Q: What does PBE give for hexagonal ScAuSi (space group #187)?
A: The lattice constant a is 4.255 Å, the lattice constant c is 6.855 Å, the density is 8.343 g/cm³ and the mean distance to the nearest neighbour is 2.627 Å.
Measurements on it find a = 4.212, c = 6.803 Å (diffraction).

Q: What does PBE give for orthorhombic AgBiO₂ (space group #26)?
A: The lattice constant a is 4.616 Å, the lattice constant b is 5.969 Å, the lattice constant c is 4.884 Å, the density is 8.610 g/cm³, the mean distance to the nearest neighbour is 2.275 Å and the shortest distance from Ag to its first shell of neighbours is 2.434 Å.